1. tetragonal BeLiVO4 [#82], +1.5% (100) biaxial strain: r²SCAN volume 11 A^3/atom
2. Hg3Zn3S4Se2 [P3m1]: PBEsol polycrystalline shear modulus in the Voigt-Reuss-Hill approximation 21.20 GPa, modulus of elasticity (Hill average) 57.18 GPa, elastic constant C11 88.47 GPa, elastic constant C12 49.37 GPa, elastic constant C13 44.12 GPa
3. Fe2AlGe [P4/mmm]: PET-OMat-S (machine-learned potential) volume 12 A^3/atom
4. rhombohedral Pb2CdSn2S5 [#166], +1.5% (0001) biaxial strain: r²SCANh volume 25 A^3/atom
5. Rb2BiSbO4 [C2]: r²SCAN Sb–neighbour distance averaged over the 4 closest atoms 2.084 Å, Bi–neighbour distance averaged over the 4 closest atoms 2.198 Å
6. orthorhombic BaSr3H4As4 [#44]: MS-PBEl formation energy per atom -0.7 eV atom⁻¹
7. cubic NiCo [#221]: GW (G0W0@PBEsol) theoretical electronic band gap 0.0 eV
8. tetragonal HfNi2Si2 [#139], pressure: 5 GPa: r²SCAN (remark: without LO-TO splitting) maximum zone-center phonon frequency (no LO-TO splitting) 539 cm-1
9. orthorhombic cesium peroxide (CsO) [#64], +2.25% [010] uniaxial strain: r²SCAN (remark: without LO-TO splitting) maximum zone-center phonon frequency (no LO-TO splitting) 820 cm-1 [measured: unstrained CsO (Immm): highest zone-centre phonon = 742.5 cm⁻¹ (powder, Raman)]
10. rhombohedral BaCoF6 [#166]: r²SCAN volume 14 A^3/atom
11. rhombohedral nickel oxide (NiO) [#166], -2.25% [11-20] uniaxial strain: DD-PBE0 magnetic moment per atom 0.0 μ_B/atom
12. C15 HfCr2: HSE06 (remark: without LO-TO splitting) maximum zone-center phonon frequency (no LO-TO splitting) 333 cm-1